Computed values

formula; symmetry; theory; remark; result; experiment
NaBO2 (sodium metaborate); R-3c, #167; hybrid DFT (HSE06); -; volume 11.0 Å³/atom; volume = 11.08 Å³/atom (diffraction)
NaV4O8; P21/c, #14; r2SCAN+U; the magnetic order is undecided; "largest atomic moment 1.46 μB; magnetisation 0.42 T"; -
AcCuSn; P63/mmc, #194; DFT (r2SCAN); -; formation energy -0.62 eV/atom; -
Cs2CrF4; Immm, #71; r2SCAN+U; -; formation energy -2.88 eV/atom; -
LiCu2VSe4; Pma2, #28; hybrid DFT (HSE06); -; calculated least direct gap 1.72 eV; -
Li4BaTe3; P4/mmm, #123; DFT (r2SCAN); -; "density 4.27 g/cm³; energy above competing phases 31 meV/atom; cohesive energy 3.29 eV/atom"; -
Ca5Mg2Rh9B2; P-6m2, #187; DFT (r2SCAN); -; volume 16.8 Å³/atom; -
KV2F7; Imma; r2SCAN+U+rVV10; -; "density 3.12 g/cm³; energy above competing phases 23 meV/atom"; -
ZnMnS2; Pmc21, #26; DFT (r2SCAN); -; magnetic moment 0.00 μB/atom; -
UOs2Be2; I4/mmm, #139; DFT (r2SCAN); -; "density 13.98 g/cm³; energy above competing phases 304 meV/atom; cohesive energy 5.84 eV/atom; states at Fermi level 0.53 per eV per atom"; -
Mn2V3O8; P63mc; r2SCAN+U; -; "density 4.52 g/cm³; energy above competing phases 50 meV/atom"; -
W4Si8N16Se3; Pc, #7; r2SCAN+rVV10; -; "density 5.57 g/cm³; energy above competing phases 22 meV/atom; cohesive energy 6.10 eV/atom"; -